As measured, ZnRh2O4 (Fd-3m) has a band gap of 2.1 eV (normal spinel, approximate value, ligand-field gap) and a band gap of 2.1 eV (normal spinel, approximate; ligand-field gap). hybrid DFT (HSE06) gives spinel ZnRh₂O₄ a calculated E_g (direct) of 2.92 eV and a calculated E_g (with SOC) of 2.94 eV. a photovoltaic cell's simulation (drift-diffusion, with HSE06's gap and AMSET on r2SCAN's bands) predicts that In₂TeS₂ (space group Cc) (light: lamp, lifetime: 1, gap: HSE06, bands: semilocal) has a power conversion efficiency under lamp illumination of 1.73 %, a Voc (lamp illumination) of 0.12 V, a short-circuit responsivity under the lamp spectrum of 364 mA/W and a FF (lamp illumination) of 41 %. r2SCAN+U predicts that NiVO₄ (space group C2/m) has a modulus of rigidity of 56 GPa and a Young modulus of 147 GPa. In experiments on KNi2Se2 (I4/mmm), the volume is 20.49 Å³/atom (300 K, diffraction). DFT (r2SCAN) gives ThCr2Si2-type KNi₂Se₂ a volume of 20.2 Å3/atom. DFT (r2SCAN) gives a (105)-oriented MgCdGe₂P₄ surface (space group I-4) (remark: may be polar) a surface energy per unit area of 0.89 J/m2. DFT (r2SCAN) gives a (010)-oriented V₃C surface (space group Cmcm) a surface energy per unit area of 2.60 J/m2. DFT (r2SCAN) predicts that NaCaNiH₆ (space group F-43m) (remark: the crystal is unstable) has a reaction energy for H₂ evolution of 0.25 eV per molecule. DFT (r2SCAN) gives a (21-31)-oriented Mn₆Si₂B surface (space group P-62m) a surface energy per unit area of 2.06 J/m2. BEEF-vdW gives C15b LaMgNi₄ a formation energy from the elements of -0.32 eV per atom. r2SCAN+rVV10 predicts that Rh₂BeGe (space group Fm-3m) has a volume of 12.1 Å3/atom. r2SCAN+rVV10 gives a (102)-oriented NaCuS₂ surface (space group P2₁/c) (remark: may be polar) a surface energy per unit area of 0.48 J/m2. derived from the RPA on the spins' coupling (on r2SCAN+U's orbitals) gives Rb2MnO4 (space group Pnma) (remark: too small to rank the orders) an abs(E_FM − E(lowest non-FM order)) in the RPA of 2 meV per magnetic atom. DFT (r2SCAN) gives Cs2CrF6 (space group I4/mmm) (remark: the magnetic order is undecided) a magnetization M of 0.22 μB/atom. r2SCAN+rVV10 gives YInSe₂ (space group R-3m) an incompressibility of 43 GPa. DFT (r2SCAN) gives Na₂MnTiS₄ (space group P2/m) a formation energy from the elements of -1.41 eV per atom. When CaMoO4 (I41/a) is measured, the band gap is 3.87 eV (powder, optical band gap). hybrid DFT (HSE06) predicts that scheelite-type CaMoO₄ (space group I4₁/a) has a calculated E_g (direct) of 4.88 eV. r2SCAN+U gives a (100)-oriented Li₄Fe₃GaO₈ surface (space group P-4m2) a surface energy per unit area of 0.89 J/m2. derived from diffusion Monte Carlo on cohesion (with LDA's fixed nodes) and from the RPA on formation and cohesion (on r2SCAN's orbitals) gives Mg₃Se₂S (space group P-3m1) a cohesive-energy deficit in the random-phase approximation (RPA) of 0.19 eV per atom. DFT (r2SCAN) gives the (112) surface of BaNiH4 (space group Cmcm) (no spin) a surface energy per unit area of 0.39 J/m2. HSE06+D3 predicts that Cd₂SeS (space group P-4m2) has a calculated bandgap of 1.82 eV. PBEsol+DMFT at 600 K with a fixed double counting, paramagnetic gives Mn₂FeGa₃ (space group C2/m) (double counting: fixed, bands: pbesol, kelvin: 600) a DMFT bandgap E_g in the PM phase of 0.0 eV, a DMFT local moment m_loc on long timescales of 2.95 Bohr magnetons and a max. local √⟨m_z²⟩ (DMFT) of 3.24 Bohr magnetons. DFT (r2SCAN) gives Mg₅SeS₄ (space group C2/m) a formation energy from the elements of -1.63 eV per atom. r2SCANh predicts that ScInS₂ (space group P6₃/mmc) has a formation energy from the elements of -1.54 eV per atom. Experiment gives SiP (Cmc21) a band gap of 1.71 eV. hybrid DFT (HSE06) gives SiP (space group P6₃/mmc) a calculated E_g (direct) of 2.38 eV.